{"compound": "K2BiTaO6", "space_group": "#166", "system": "gap: HSE06, wavelength: 589, thickness: 500", "method": "r²SCAN with independent particles and HSE06's gap, at long wavelengths", "static refractive index in the independent-particle approximation": 2.25, "long-wavelength birefringence in the independent-particle approximation": 0.032}
{"compound": "Li3Mg2ZnN3", "space_group": "#44", "system": "gap: HSE06, wavelength: 400, thickness: 500", "method": "r²SCAN with independent particles and HSE06's gap, at long wavelengths", "static refractive index in the independent-particle approximation": 2.15, "long-wavelength birefringence in the independent-particle approximation": 0.006}
{"compound": "CsK3Pd2H4", "space_group": "#123", "system": "gap: HSE06, wavelength: 589, thickness: 500", "method": "r²SCAN with independent particles and HSE06's gap, at long wavelengths", "static refractive index in the independent-particle approximation": 2.22, "long-wavelength birefringence in the independent-particle approximation": 0.395}
{"compound": "NaTi2O4", "space_group": "P1", "system": "gap: HSE06, wavelength: 589, thickness: 500", "method": "r²SCAN+U with independent particles and HSE06's gap, at long wavelengths", "static refractive index in the independent-particle approximation": 2.18, "long-wavelength birefringence in the independent-particle approximation": 0.569}
{"compound": "YHgBr3", "space_group": "P-3", "system": "gap: HSE06, wavelength: 589, thickness: 500", "method": "r²SCAN+rVV10 with independent particles and HSE06's gap, at long wavelengths", "static refractive index in the independent-particle approximation": 2.19, "long-wavelength birefringence in the independent-particle approximation": 0.252}
{"compound": "zinc indium sulfide", "space_group": "#7", "system": "gap: HSE06, wavelength: 589, thickness: 500", "method": "r²SCAN+rVV10 with independent particles and HSE06's gap, at long wavelengths", "static refractive index in the independent-particle approximation": 2.35, "long-wavelength birefringence in the independent-particle approximation": 0.025, "measured": "ZnIn2S4 (R3m): refractive index 2.5 (single crystal, at 480 nm, interference fringes at 10 micrometre wavelength)"}
{"compound": "ferroelectric orthorhombic hafnium oxide", "system": "gap: HSE06, wavelength: 589, thickness: 500", "method": "r²SCAN with independent particles and HSE06's gap, at long wavelengths", "static refractive index in the independent-particle approximation": 2.09, "long-wavelength birefringence in the independent-particle approximation": 0.046, "measured": "HfO2 (phase not stated): refractive index 2.08 (at 600 nm, 298 K)"}
{"compound": "ThTiO4", "space_group": "I41/amd", "system": "gap: HSE06, wavelength: 589, thickness: 500", "method": "r²SCAN with independent particles and HSE06's gap, at long wavelengths", "static refractive index in the independent-particle approximation": 1.99, "long-wavelength birefringence in the independent-particle approximation": 0.148}
{"compound": "CsLu6SbS11", "space_group": "#6", "system": "gap: HSE06, wavelength: 589, thickness: 500", "method": "r²SCAN+rVV10 with independent particles and HSE06's gap, at long wavelengths", "static refractive index in the independent-particle approximation": 2.49, "long-wavelength birefringence in the independent-particle approximation": 0.097}
{"compound": "iron(II,III) oxide", "space_group": "#141", "system": "gap: HSE06, wavelength: 589, thickness: 500", "method": "r²SCAN+U with independent particles and HSE06's gap, at long wavelengths", "static refractive index in the independent-particle approximation": 2.26, "long-wavelength birefringence in the independent-particle approximation": 0.006, "measured": "Fe3O4 (magnetite, Fd-3m): refractive index 2.42 (visible)"}
{"compound": "GaSeBr", "space_group": "#62", "system": "gap: HSE06, wavelength: 589, thickness: 500", "method": "r²SCAN+rVV10 with independent particles and HSE06's gap, at long wavelengths", "static refractive index in the independent-particle approximation": 2.26, "long-wavelength birefringence in the independent-particle approximation": 0.040}
{"compound": "ordered Ba0.5Sr0.5S2", "space_group": "#5", "system": "gap: HSE06, wavelength: 589, thickness: 500", "method": "r²SCAN+rVV10 with independent particles and HSE06's gap, at long wavelengths", "static refractive index in the independent-particle approximation": 2.20, "long-wavelength birefringence in the independent-particle approximation": 0.414}
{"compound": "Bi2Si2O7", "space_group": "#2", "system": "gap: HSE06, wavelength: 589, thickness: 500", "method": "r²SCAN with independent particles and HSE06's gap, at long wavelengths", "static refractive index in the independent-particle approximation": 1.96, "long-wavelength birefringence in the independent-particle approximation": 0.046}
{"compound": "Ca4BiBr5", "space_group": "#12", "system": "gap: HSE06, wavelength: 589, thickness: 500", "method": "r²SCAN+rVV10 with independent particles and HSE06's gap, at long wavelengths", "static refractive index in the independent-particle approximation": 2.07, "long-wavelength birefringence in the independent-particle approximation": 0.081}
{"compound": "zinc imide", "space_group": "#9", "system": "gap: G0W0, wavelength: 589, thickness: 500", "method": "r²SCAN with independent particles and G0W0's gap, at long wavelengths", "static refractive index in the independent-particle approximation": 2.03, "long-wavelength birefringence in the independent-particle approximation": 0.134}
{"compound": "Cs2Li2HfTe4", "space_group": "#21", "system": "gap: HSE06, wavelength: 589, thickness: 500", "method": "r²SCAN+rVV10 with independent particles and HSE06's gap, at long wavelengths", "static refractive index in the independent-particle approximation": 2.23, "long-wavelength birefringence in the independent-particle approximation": 0.009}
{"compound": "ordered Ga2Se0.5S2.5", "space_group": "#25", "system": "gap: HSE06, wavelength: 589, thickness: 500", "method": "r²SCAN+rVV10 with independent particles and HSE06's gap, at long wavelengths", "static refractive index in the independent-particle approximation": 2.42, "long-wavelength birefringence in the independent-particle approximation": 0.080}
{"compound": "Na6MgSe3S", "space_group": "#186", "system": "gap: HSE06, wavelength: 589, thickness: 500", "method": "r²SCAN+rVV10 with independent particles and HSE06's gap, at long wavelengths", "static refractive index in the independent-particle approximation": 1.96, "long-wavelength birefringence in the independent-particle approximation": 0.015}
{"compound": "Rb2Se3", "space_group": "#36", "system": "gap: G0W0, wavelength: 480, thickness: 500", "method": "r²SCAN+rVV10 with independent particles and G0W0's gap, at long wavelengths", "static refractive index in the independent-particle approximation": 2.18, "long-wavelength birefringence in the independent-particle approximation": 0.566}
{"compound": "La3Cu3Sb4", "space_group": "I-43d", "system": "gap: HSE06, wavelength: 589, thickness: 500", "method": "r²SCAN with independent particles and HSE06's gap, at long wavelengths", "static refractive index in the independent-particle approximation": 4.53, "long-wavelength birefringence in the independent-particle approximation": 0.000}
{"compound": "Fe3VO6", "space_group": "R3", "system": "gap: HSE06, wavelength: 589, thickness: 500", "method": "r²SCAN+U with independent particles and HSE06's gap, at long wavelengths", "static refractive index in the independent-particle approximation": 2.44, "long-wavelength birefringence in the independent-particle approximation": 0.087}
{"compound": "KFeMo2O8", "space_group": "#164", "system": "gap: HSE06, wavelength: 589, thickness: 500", "method": "r²SCAN+U with independent particles and HSE06's gap, at long wavelengths", "static refractive index in the independent-particle approximation": 1.93, "long-wavelength birefringence in the independent-particle approximation": 0.019}
{"compound": "ZnMn4O5", "space_group": "#82", "system": "gap: HSE06, wavelength: 589, thickness: 500", "method": "r²SCAN+U with independent particles and HSE06's gap, at long wavelengths", "static refractive index in the independent-particle approximation": 2.01, "long-wavelength birefringence in the independent-particle approximation": 0.009}
{"compound": "Sr2FeH6", "space_group": "#225", "system": "gap: G0W0, wavelength: 589, thickness: 500", "method": "r²SCAN with independent particles and G0W0's gap, at long wavelengths", "static refractive index in the independent-particle approximation": 1.97, "long-wavelength birefringence in the independent-particle approximation": 0.000}
{"compound": "RbNaCu6S4", "space_group": "#2", "system": "gap: HSE06, wavelength: 589, thickness: 500", "method": "r²SCAN with independent particles and HSE06's gap, at long wavelengths", "static refractive index in the independent-particle approximation": 2.63, "long-wavelength birefringence in the independent-particle approximation": 0.219}